Computed values

| formula | space group | system | theory | remark | result | measured |
|---|---|---|---|---|---|---|
| olivine ZnEr₂S₄ | - | - | DFT-r2SCAN | - | volume 23.3 Å^3/atom | - |
| cubic MoAg₂O₄ | - | - | DFT-HSE06 | - | calculated VBM–CBM gap 3.60 eV | optical gap = 3.38 eV (the highest of five samples, the lowest being 3.30 eV, at an unstated temperature, by diffuse reflectance, on a powder) |
| AuPtBa₂(001) surface | No. 38 | - | DFT-r2SCAN | on the second side of (001), next to Ba and Pt | activation barrier Ea for N₂(ads) dissociation calculated with the r2SCAN functional 2.51 eV; dissociative adsorption barrier of gas-phase N₂ (r2SCAN) 2.34 eV; final-state energy for N₂ dissociation onto adjacent sites (r2SCAN) 1.38 eV; transition-state energy ETS for dissociative adsorption of N₂ (r²SCAN) 2.336 eV | - |
| PdK₂F₅ | No. 123 | - | DFT-HSE06 | - | calculated minimum direct band gap 3.02 eV | - |
| Cu3PSe2S2 | Pmn21 | - | DFT-r2SCAN | - | theoretical density 4.92 g cm⁻³; energy relative to competing phases 19 meV per atom; cohesive energy 3.52 eV atom⁻¹ | - |
| BaCu2O2 | I41/amd | - | r²SCAN+rVV10 | - | total magnetic moment per atom 0.00 Bohr magnetons per atom | - |
| SnSr₂ | No. 62 | temperature: 300 | Boltzmann equation in r²SCAN | - | mean κ_lat at T = 300 K obtained by solving the phonon Boltzmann equation with r2SCAN force constants 1.06 W m-1 K-1; 300 K lattice thermal conductivity (LTC) in the lowest-κ direction from r2SCAN Boltzmann transport calculations 1.02 W m-1 K-1; max-to-min anisotropy ratio of the phonon thermal conductivity at 300 K from r²SCAN BTE calculations 1.06; mean relative phonon linewidth at 300 K (BTE, r2SCAN) 2.04 %; fractional contribution of intermode tunnelling to κph at T = 300 K from the phonon Boltzmann equation in r2SCAN 11.88 % | - |
| Hf4Pd18Hg2C | I4mm | no spin | DFT-r2SCAN | - | theoretical density 12.94 g cm⁻³; cohesive energy 4.90 eV atom⁻¹; DOS(EF) 0.153 per eV per atom | - |
| TiF | No. 225 | - | DFT-r2SCAN | - | enthalpy of formation -1.50 eV atom⁻¹ | - |
| Pt₄K₂As₂P | No. 119 | - | DFT-r2SCAN | - | total magnetic moment per atom 0.00 Bohr magnetons per atom | - |
| Co₄Mn₃Ge | No. 123 | - | DFT-r2SCAN | - | theoretical density 8.55 g cm⁻³; energy relative to competing phases 36 meV per atom; cohesive energy 4.25 eV atom⁻¹; DOS(EF) 0.51 per eV per atom | - |
| BiLa₂ | No. 139 | - | r²SCAN+rVV10 | - | specific surface energy of the easiest face in its most favourable termination 0.77 J m-2; Φ (lowest-energy face, lowest-energy termination) 2.44 eV | - |
| Co₁₉Si₈B₄(100) surface | No. 5 | - | DFT-r2SCAN | - | specific surface energy 2.55 J m-2 | - |
| Ti₃Sc₅N₈(011̄2) surface | No. 166 | - | DFT-r2SCAN | on the Sc3TiN4 side of (01−12), next to N and Sc | activation barrier Ea for H₂(ads) dissociation calculated with the r2SCAN functional 0.64 eV; dissociative adsorption barrier of gas-phase H₂ (r2SCAN) 0.542 eV; final-state energy for H₂ dissociation onto adjacent sites (r2SCAN) 0.44 eV; transition-state energy ETS for dissociative adsorption of H₂ (r²SCAN) 0.54 eV | - |
| InMg₂PN₄ | No. 31 | - | DFT-r2SCAN | - | enthalpy of formation -0.86 eV atom⁻¹ | - |
| Y4TiN5 | Immm | - | DFT-r2SCAN | - | enthalpy of formation -1.84 eV atom⁻¹ | - |
| VNiAl | Cmcm | - | DFT-r2SCAN | - | largest local moment 0.99 μ_B; saturation magnetic polarisation Js 0.00 T; modulus of the electron spin polarization P(EF) 0.00 %; magnetic energy difference ΔE = E_other − EFM (lowest-energy other order) -26 meV per magnetic atom | - |
| Rb3InSb2 | Ibam | - | r²SCAN+rVV10 | - | bulk modulus B0 14 GPa | - |
| TaLaO₄ | No. 57 | - | DFT-HSE06 | - | calculated VBM–CBM gap 4.20 eV | - |
| Sn₂ZnMgAs₄ | No. 82 | Ti dopant on a Sn site (Ti_Sn) | the study of a defect (r²SCAN+rVV10, against HSE06's band edges) | - | energy of formation of the defect with the Fermi energy at the gap centre, in the growth limit that favours it 1.33 eV; formation energy of the defect on its preferred site (Fermi level at midgap, most favourable chemical potentials) 1.33 eV | - |
| InZn₃AgS₅ | No. 1 | - | DFT-HSE06 | - | calculated minimum direct band gap 2.41 eV; calculated E_gap with SO coupling 2.40 eV | - |
| ZrBaO₃ | No. 140 | - | DFT-r2SCAN | - | total magnetic moment per atom 0.00 Bohr magnetons per atom | - |
| InPdGd | No. 189 | - | DFT-r2SCAN | - | shear modulus 34 GPa; Young's modulus (Y) 91 GPa | - |
| MgRh2Ge | Fm-3m | (110) surface | DFT-r2SCAN | - | specific surface energy 1.27 J m-2 | - |
| PtRb₂C₂ | No. 164 | - | DFT-r2SCAN | - | CB to CB+1 separation ΔE at the CBM k-point 1.12 eV; minimum VB1–VB2 splitting over states near the VBM 0.00 eV; mh* along the lightest direction 0.16 m0; magnitude of the exchange splitting of the valence band edge 0.00 eV; splitting between the top two valence bands at the VBM 0.02 eV | - |
| Gd₄C₂Cl₅ | No. 71 | - | DFT-r2SCAN | - | calculated VBM–CBM gap 0.00 eV | - |
| GaZn₃Sr | No. 107 | - | DFT-PBEsol | - | theoretical density 6.01 g cm⁻³; energy relative to competing phases 12 meV per atom; DOS(EF) 0.45 per eV per atom | - |
| YPd5Se | P4/mmm | (001) surface | DFT-r2SCAN | - | r2SCAN-calculated hydrogen adsorption energy ΔE_H -0.57 eV; E_ads of CO (r2SCAN) -1.253 eV; E_ads(H) − E_ads(CO) (r²SCAN) 0.68 eV | - |
| 3C-SiC | No. 216 | O dopant on a C site (O_C) | the study of a defect in HSE06 (with r²SCAN's lattice and size correction) | - | donor level below the CBM (HSE06) 0.04 eV; deepest defect level from the nearest band edge (HSE06) 0.38 eV | - |
| Be₃Pt₅(104) surface | No. 123 | - | DFT-r2SCAN | - | E_vac − EF 5.40 eV | - |
| MgSr₂TeO₆ | No. 12 | - | r²SCAN+rVV10 | - | enthalpy of formation -2.64 eV atom⁻¹ | - |
| Ru₂YSiC | No. 63 | - | DFT-r2SCAN | - | shear modulus 84 GPa; Young's modulus (Y) 221 GPa | - |